Simulation summary

[GGA-PBE] NbTaCP (space group P-6m2, #187) (remark: without LO-TO splitting): highest zone-center phonon frequency = 542 cm⁻¹
[GGA-PBEsol] GaIn₂PAs₂ (space group P3m1, #156) (remark: without LO-TO splitting): highest zone-center phonon frequency = 315 cm⁻¹
[PBEsol+D3] ordered Cd₀.₂Hg₀.₈Te (space group I-4m2, #119) (remark: without LO-TO splitting): highest zone-center phonon frequency = 164 cm⁻¹ [lab value: Cd0.2Hg0.8Te (alloy, F-43m): highest zone-centre phonon = 152 cm⁻¹ (film, 300 K, far-infrared reflectivity)]
[PET-OMat-S (machine-learned potential)] CoCu (space group Pmmn) (remark: without LO-TO splitting): highest zone-center phonon frequency = 266 cm⁻¹
[EAM (force field)] Co2Cu3 (space group Immm) (remark: without LO-TO splitting): highest zone-center phonon frequency = 288 cm⁻¹
[MACE-MPA-0 (machine-learned potential)] NiCoRu₂ (space group Pmmm, #47) (remark: without LO-TO splitting): highest zone-center phonon frequency = 214 cm⁻¹
[GGA-PBE] YScN2 (space group C2/m) (remark: without LO-TO splitting): highest zone-center phonon frequency = 596 cm⁻¹
[PET-OMAD-S (machine-learned potential)] ordered Hf₀.₅Zr₀.₅Si (space group Pmn2₁, #31) (remark: without LO-TO splitting): highest zone-center phonon frequency = 396 cm⁻¹
[PET-OMAD-S (machine-learned potential)] AuCu2Sn3 (space group C2/m) (remark: without LO-TO splitting): highest zone-center phonon frequency = 229 cm⁻¹
[LDA] ZnCdSb₃I (space group Cc, #9) (remark: without LO-TO splitting): highest zone-center phonon frequency = 205 cm⁻¹
[PBE+D3(BJ)] ordered Mg₀.₅Cd₀.₅Cl₂ (space group C2/m, #12) (remark: without LO-TO splitting): highest zone-center phonon frequency = 297 cm⁻¹
[PET-OMAD-S (machine-learned potential)] IrRuSi₂ (space group P4/mmm, #123) (remark: without LO-TO splitting): highest zone-center phonon frequency = 426 cm⁻¹
[GGA-PBEsol] MgGeO₃ (space group C2/m, #12) (remark: without LO-TO splitting): highest zone-center phonon frequency = 815 cm⁻¹ [lab value: MgGeO3 (R-3): highest zone-centre phonon = 719 cm⁻¹ (powder, 293 K, Raman spectroscopy)]
[GGA-PBEsol] Sn₂Ni₃Sb₂ (space group C2/m, #12) (remark: without LO-TO splitting): highest zone-center phonon frequency = 244 cm⁻¹
[PBE+D3(BJ)] ordered Cd₀.₅Zn₀.₅Cl₂ (space group C2/m, #12) (remark: without LO-TO splitting): highest zone-center phonon frequency = 240 cm⁻¹
[GGA-PBE] NbTa₂CN₂ (space group Amm2, #38) (remark: without LO-TO splitting): highest zone-center phonon frequency = 742 cm⁻¹